DFT results

K₂Na₂OSe (P4mm, tetragonal), +0.8% biaxial strain in the (100) plane by DFT-PBEsol -> average volume per atom 22 Å³/atom
ordered HfSnSe₀.₅S₀.₅ (P4mm, tetragonal) by DFT (LDA) -> average volume per atom 20 Å³/atom
V₂CAsP (P2/m, monoclinic) by HSE06+D3(BJ) -> average volume per atom 11 Å³/atom
CdO (P3m1, trigonal) by BEEF-vdW -> average volume per atom 17 Å³/atom; vs observed: CdO (Fm-3m): volume = 12.95 Å³/atom (diffraction)
HfZrTiSe₄S₂ (Cm, monoclinic) by r2SCAN+D3(BJ) -> average volume per atom 23 Å³/atom
Gd₃RbK₂S₆ (C2/m, monoclinic) by DFT-PBEsol -> average volume per atom 26 Å³/atom
Ga₄Al₂N₄SbP (Cm, monoclinic), -1.5% biaxial strain in the (100) plane by DFT-HSE06 -> average volume per atom 14 Å³/atom
Ca₃Pd₆Sn₂Pb (C2/m, monoclinic) by DFT-PBEsol -> average volume per atom 21 Å³/atom
MgCaO₂ (R3̄m, rhombohedral), -1.6% biaxial strain in the (0001) plane by DFT-r2SCAN -> average volume per atom 11 Å³/atom
CH₄ (I4̄3m, cubic), at 0.5 GPa by r2SCAN+D4 (remark: doubtful: the pseudopotential, basis or grid may have caused an error) -> average volume per atom 8 Å³/atom
Nb₆Cu₃Ag (Amm2, orthorhombic), -1.5% biaxial strain in the (010) plane by DFT-r2SCAN -> average volume per atom 16 Å³/atom
Cd₂MgSTe₂ (P3m1, trigonal) by PET-OMat-S (machine-learned potential) -> average volume per atom 32 Å³/atom
ZrIrPdAl (F4̄3m, cubic) by DFT-r2SCAN -> average volume per atom 16 Å³/atom
Rb₂LiAlF₆ (Fm3̄m, cubic) by DFT (LDA) -> average volume per atom 12 Å³/atom
SrPdGe₃ (Fmm2, orthorhombic) by DFT-HSE06 -> average volume per atom 21 Å³/atom
Ga₃P₂Sb (Cm, monoclinic) by DFT-HSE06 -> average volume per atom 23 Å³/atom